compound, symmetry, system, theory, computed bandgap [eV], measured
MgY2S3, P-3m1, -, HSE, 0.00, -
VCl3, P-31m, "atomically thin sheet, 1 layer", PBEsol+DMFT, 0.88, "VCl3 (R-3): band gap 2.08 eV (film, 1 layer, 4.3 K, scanning tunnelling spectroscopy)"
(100)-oriented LaIrAl3 surface, I4mm, 10.7 Å film, vdW-DF-C09, 0.00, -
ThZn4, I4/mmm, -, HSEsol, 0.00, -
Ta5Nb2Ni6, R-3m, "(10-11) surface, 8.3 Å film", HISS, 0.00, -
(001)-oriented AgCu surface, Cmmm, 4.1 Å film, LDA, 0.00, -
CaPb2O2Cl2, C2/m, -, r2SCAN+rVV10, 2.84, -
(001)-oriented V6Mo2Mn surface, C2/m, 6.3 Å film, HSE, 0.00, -